Ag3 Cs2 I7 (Pm) by r²SCAN+rVV10 -> heat of formation -0.7 eV per atom
YBr3 (P63/mmc) by r²SCAN+rVV10 -> heat of formation -2.0 eV per atom; vs experiment: YBr3 (R-3): formation enthalpy -845.6 kJ/mol (298 K, solution calorimetry in 4 N HX)
BaMg3Zn2 (P6/mmm) by DFT (r2SCAN) -> heat of formation -0.1 eV per atom
Th3Zr3PdSb2 (P-62m) by DFT (r2SCAN) -> heat of formation -0.5 eV per atom
NaGeAsS (P3m1) by DFT (r2SCAN) -> heat of formation -0.5 eV per atom
Al3 Ba1 Mg2 (P6/mmm) by DFT-PBEsol -> heat of formation -0.1 eV per atom
Al2 Ir1 Rh2 Zn1 (P-3m1) by DFT (r2SCAN) -> heat of formation -0.9 eV per atom
CaRh2B2N (I4/mmm) by DFT (r2SCAN) -> heat of formation -0.9 eV per atom
Ca1 Cl2 (Fd-3m) by DFT (LDA) -> heat of formation -2.6 eV per atom; vs experiment: Ca1 Cl2 (Pnnm): formation enthalpy -795.1 kJ/mol (298 K, Kubaschewski thermochemical tables)
β-Li2SO4 (P21/c) by DFT (r2SCAN) -> heat of formation -2.0 eV per atom; vs experiment: formation enthalpy -343.33 kcal/mol (β)
NaMo6S8 (R-3) by DFT (r2SCAN) -> heat of formation -0.9 eV per atom
Au2 C2 Nb1 Ti3 (P3m1) by DFT (r2SCAN) -> heat of formation -0.7 eV per atom
Pt1 Si1 Sr1 (F-43m) by DFT (r2SCAN) -> heat of formation -0.3 eV per atom
Ge2 Pd1 Sr1 (Cmcm) by DFT (r2SCAN) -> heat of formation -0.7 eV per atom
Ag2 Sr1 (P6/mmm) by r²SCAN+rVV10 -> heat of formation -0.2 eV per atom
Si1 Sn1 Te5 (I-4) by DFT (r2SCAN) -> heat of formation 0.0 eV per atom
H1 Rb1 Te1 (P4mm) by DFT (r2SCAN) -> heat of formation -0.6 eV per atom
KRuAs (P4/nmm) by DFT (r2SCAN) -> heat of formation -0.5 eV per atom
Na2S2O8 (P-1) by DFT (r2SCAN) -> heat of formation -1.5 eV per atom
BaSi2 (P6/mmm) by r²SCAN+rVV10 -> heat of formation -0.4 eV per atom; vs experiment: BaSi2 (Pnma): formation enthalpy -0.484 eV/atom (powder, Knudsen effusion vapour pressures)
Li1 Pt1 Sn1 Y1 (F-43m) by DFT (r2SCAN) -> heat of formation -1.0 eV per atom
Cs2 Pt1 S2 (Immm) by r²SCAN+rVV10 -> heat of formation -1.1 eV per atom
K3AuHgC16 (P-6m2) by DFT (r2SCAN) -> heat of formation -0.1 eV per atom
B1 Li2 Pt2 (Pbam), no spin by DFT (r2SCAN) -> heat of formation -0.6 eV per atom